DFT results

| formula | space group | case | expt. | functional | result |
|---|---|---|---|---|---|
| ordered Hg<sub>0.5</sub>Zn<sub>0.5</sub>Se | No. 156 | - | - | r2SCAN | lattice constant a 4.169 Å; c-axis lattice parameter 34.63 Å; density 6.750 g cm⁻³; mean nearest-neighbor separation 2.530 Å; shortest bond length from Hg to its first coordination sphere 2.628 Å; distance from mercury to the furthest atom in its first coordination sphere 2.650 Å |
| Rb<sub>2</sub>Fe<sub>2</sub>Ge<sub>2</sub>O<sub>7</sub> | No. 8 | - | - | PBE+U | lattice constant a 5.437 Å; b 9.338 Å; c-axis lattice parameter 7.002 Å; lattice angle β of the conventional cell 91.30 deg |
| ZrTaNbN<sub>3</sub> | No. 44 | -0.5% [100] uniaxial strain | - | PBE | lattice constant a 3.127 Å; b 4.473 Å; c-axis lattice parameter 9.611 Å; density 10.06 g cm⁻³; mean nearest-neighbor separation 2.209 Å; shortest bond length from Nb to its first coordination sphere 2.231 Å |
| Au<sub>2</sub>CuSn<sub>3</sub> | No. 8 | -3% isotropic strain within the (010) plane | - | r2SCAN | lattice constant a 12.72 Å; b 4.468 Å; c-axis lattice parameter 8.879 Å; density 10.71 g cm⁻³; mean nearest-neighbor separation 2.651 Å; shortest bond length from Au to its first coordination sphere 2.557 Å |
| WTiC2 | P-6m2 | - | - | PBEsol | lattice constant a 3.579 Å; c-axis lattice parameter 4.233 Å; density 9.044 g cm⁻³; mean nearest-neighbor separation 2.066 Å |
| ordered TaAs<sub>0.5</sub>P<sub>0.5</sub> | No. 44 | -0.8% isotropic strain within the (100) plane | - | PBEsol | lattice constant a 3.374 Å; b 3.363 Å; c-axis lattice parameter 11.36 Å; density 12.05 g cm⁻³; mean nearest-neighbor separation 2.532 Å; shortest bond length from Ta to its first coordination sphere 2.504 Å |
| In5Ga2PAs6 | R3m | -1.5% biaxial strain in the (0001) plane | - | PBEsol | lattice constant a 4.137 Å; c-axis lattice parameter 72.80 Å; density 5.512 g cm⁻³; mean nearest-neighbor separation 2.532 Å; shortest bond length from As to its first coordination sphere 2.449 Å; distance from arsenic to the furthest atom in its first coordination sphere 2.634 Å |
| ordered CdSe<sub>0.5</sub>Te<sub>0.5</sub> | No. 166 | - | - | PBEsol | lattice constant a 4.090 Å; c-axis lattice parameter 20.45 Å; density 7.256 g cm⁻³; mean nearest-neighbor separation 2.878 Å; shortest bond length from Te to its first coordination sphere 2.984 Å; distance from tellurium to the furthest atom in its first coordination sphere 2.984 Å |
| ordered In<sub>0.75</sub>Ga<sub>0.125</sub>Al<sub>0.125</sub>N | No. 156 | +1.5% isotropic strain within the (0001) plane | - | LDA | lattice constant a 6.911 Å; c-axis lattice parameter 5.466 Å; density 6.592 g cm⁻³; mean nearest-neighbor separation 2.001 Å; shortest bond length from Al to its first coordination sphere 1.878 Å; distance from aluminum to the furthest atom in its first coordination sphere 1.926 Å |
| monoclinic HfTaMoSi6 | #3 | +3.6% biaxial strain parallel to (100) | - | PBEsol | lattice constant a 4.733 Å; b 6.803 Å; c-axis lattice parameter 4.946 Å; density 7.558 g cm⁻³; mean nearest-neighbor separation 2.626 Å; shortest bond length from Hf to its first coordination sphere 2.707 Å |
| Ga<sub>5</sub>N<sub>2</sub>As<sub>3</sub> | No. 44 | at p = 3 GPa | - | r2SCAN | lattice constant a 3.642 Å; b 18.65 Å; c-axis lattice parameter 5.018 Å; density 5.859 g cm⁻³; mean nearest-neighbor separation 2.127 Å |
| cubic K<sub>3</sub>Sb | - | at p = 1 GPa | K3Sb (Fm-3m) at ambient pressure: a = 8.493 Å (powder); K3Sb (cubic, Fm-3m) at ambient pressure: density = 2.59 g/cm³ (X-ray density) | PBEsol | lattice constant a 8.205 Å; density 2.874 g cm⁻³; mean nearest-neighbor separation 3.553 Å; shortest bond length from Sb to its first coordination sphere 3.553 Å; distance from antimony to the furthest atom in its first coordination sphere 3.553 Å; relative change in volume ΔV/V<sub>0</sub> -5.800 % |